Computed values

* SnGe2 (space group C2/m), (100) surface, 12.6 Å film, hydrogen-capped: PBE+D3(BJ) VBM depth below vacuum 4.38 eV
* (11-20) ilmenite-type cadmium metastannate surface, 11.0 Å thin film: AM05 VBM depth below vacuum 6.72 eV
* (11-20) Ge3Si surface (space group R3m), 11.8 Å film with H-terminated surfaces: HSE06@PBE VBM depth below vacuum 4.69 eV
* calcium difluoride, (010) surface slab, around 7 angstroms thick, outermost fluorine swapped out for chlorine: GGA-PBEsol VBM depth below vacuum 8.03 eV
* (1 0 0) lanthanum copper oxyselenide surface (space group P4/nmm), 8.0 Å thin film: GGA-PBEsol VBM depth below vacuum 3.66 eV
* (10-10) PbCdSSe surface (space group P63mc), 7.1 Å thin film: GGA-PBE VBM depth below vacuum 5.33 eV
* GeCrTe3, Al substituting for Cr in a sheet, 16.7% Al: HSEsol VBM depth below vacuum 5.36 eV
* Ga2AlBAs4 (space group P3m1), (11-20) surface, 3.8 Å film: PBE+D3(BJ) VBM depth below vacuum 5.27 eV
* (0001) alpha-quartz beryllium difluoride surface (space group P3121), 10.6 Å thin film: HSE06@PBE VBM depth below vacuum 11.54 eV
* rutile GeO2 (space group P42/mnm), (100) surface, 8.9 Å film: RPBE VBM depth below vacuum 8.30 eV
* BiInSe3, In_Bi^0 center in a sheet, simulation box of 35 atoms: HSE06@PBE (remark: doubtful) VBM depth below vacuum 6.23 eV
* GeSb2Se2Te2 (space group R3m), two-dimensional (2D) nanosheet, 1L: rev-vdW-DF2 (remark: doubtful) VBM depth below vacuum 5.10 eV
* HfO2 (space group P42/nmc), (100) surface, 7.1 Å film: GGA-PBEsol VBM depth below vacuum 5.77 eV
* (11-20) Cu2InAlO4 surface (space group P-3m1), 4.7 Å thin film: PBE+U+D3(BJ) VBM depth below vacuum 4.79 eV
* (11-20) dicesium oxide surface (space group R-3m), 8.5 Å thin film: PBE0@PBE VBM depth below vacuum 3.53 eV
* zinc-blende CdTe (space group F-43m), (110) surface, 13.8 Å film: GGA-PBE VBM depth below vacuum 5.19 eV; vs lab value: ionisation energy 5.8 eV ((110) face)
* In6Se5S (space group Cm), two-dimensional (2D) nanosheet, 1L: vdW-DF-cx VBM depth below vacuum 6.07 eV
* (11-20) Ga4AlP2As3 surface (space group R3m), 7.8 Å thin film: AM05 VBM depth below vacuum 5.10 eV
* In6TeSe3S2, two-dimensional (2D) nanosheet: r²SCAN+D4 (remark: doubtful) VBM depth below vacuum 6.34 eV
* (0 1 0) orthorhombic magnesium silicon nitride surface, 6.5 Å thin film: r²SCAN VBM depth below vacuum 5.58 eV
* Rb2O (space group R-3m), (10-11) surface, 18.2 Å film: HSE06@PBE VBM depth below vacuum 2.90 eV
* (1 0 0) Lu2Si3N4O3 surface (space group P-421m), 7.6 Å thin film: GGA-PBE VBM depth below vacuum 4.48 eV
* (11-20) YScAlN3 surface (space group P3m1), 4.8 Å thin film: GGA-PBEsol VBM depth below vacuum 3.48 eV
* (1 1 0) magnesium monoxide surface, 18.0 Å thin film: LAK VBM depth below vacuum 4.95 eV; vs lab value: MgO (Fm-3m): ionisation energy 9.1 eV (UPS)
* Hf2Sn2TeS3Se4, sheet: WC (remark: doubtful) VBM depth below vacuum 6.02 eV
* zinc-blende GaAs (space group F-43m), (110) surface, 12.2 Å film: r²SCAN+D3(BJ)+SOC VBM depth below vacuum 5.15 eV; vs lab value: ionisation energy 5.47 eV ((110) face, 300 K, photoelectric threshold)
* (0 1 0) GaAl2As3 surface (space group Imm2), 18.1 Å thin film: HSE06@PBE VBM depth below vacuum 5.55 eV
* InAl2As3 (space group I-4m2), (100) surface, 4.1 Å film: GGA-PBEsol VBM depth below vacuum 5.34 eV
* (1 0 0) Si3GeSn2 surface (space group I-4m2), 4.1 Å film with H-terminated surfaces: GGA-PBEsol VBM depth below vacuum 4.85 eV
* cobaltous chloride (space group P-3m1), two-dimensional (2D) nanosheet, 1L: rev-vdW-DF2 VBM depth below vacuum 6.38 eV
* InSb, (110) film, about 9 Å thick: LDA VBM depth below vacuum 4.82 eV
* As2Te3, sheet: PBE+D3(BJ) VBM depth below vacuum 4.30 eV